Calculated properties

DFT-PBE predicts that In6Au6Zr3Hf (Fmm2) has an a-axis lattice constant of 8.617 Å, a unit cell dimension b of 8.617 Å and a c of 17.65 Å.
DFT (LDA) predicts that N substituting for O (next to 1 Ta and 2 W) in TaWO4 (Cmmm) (25% N) (remark: doubtful: the cell's symmetry or starting geometry may have kept it from a lower structure) has an a-axis lattice constant of 6.867 Å, a unit cell dimension b of 6.861 Å, a c of 2.876 Å, an average nearest-neighbor distance at the 3-coordinate dopant site of 1.982 Å and a volume change per atom of 1.081 %.
DFT-PBE predicts that FeRu (Pm-3m) has an a-axis lattice constant of 2.960 Å, a D_calc of 10.04 g/cc, a mean nearest-neighbour distance of 2.564 Å and a min. internuclear distance of 2.564 Å.
DFT-r2SCAN predicts that P(Sb) in PtBaSb (P-6m2) (1/8 substitution) has an a-axis lattice constant of 4.513 Å, a c of 4.963 Å, an average nearest-neighbor distance at the 3-coordinate dopant site of 2.343 Å and a volume change per atom of -2.192 %.
DFT-PBEsol predicts that Pb(In) (site 1 of 4) in Al3In5P7As (Cm) (Pb doping level: 10%) has an a-axis lattice constant of 8.172 Å, a unit cell dimension b of 8.166 Å, a c of 12.20 Å, an average nearest-neighbor distance at the 4-coordinate dopant site of 2.696 Å and a volume change per atom of 1.177 %.
DFT-PBEsol gives L21 AlAu2Mn an a-axis lattice constant of 6.314 Å, a D_calc of 12.56 g/cc, a mean nearest-neighbour distance of 2.734 Å and a min. internuclear distance of 2.734 Å. Experimentally, it has a = 6.358 Å (Heusler, powder, cooled from 700 C over 6 h, X-ray diffraction).
DFT-PBE gives gallium(III) antimonide (GaSb) (Pa-3) an a-axis lattice constant of 7.596 Å, a D_calc of 5.804 g/cc, a mean nearest-neighbour distance of 2.672 Å and a min. internuclear distance of 2.672 Å. In experiments on GaSb (sphalerite, F-43m), the density is 5.619 g/cm³.
DFT-r2SCAN predicts that tetragonal thallium indium telluride has an a-axis lattice constant of 8.661 Å and a c of 7.281 Å. Experimentally, it has a = 8.478, c = 7.186 Å (diffraction).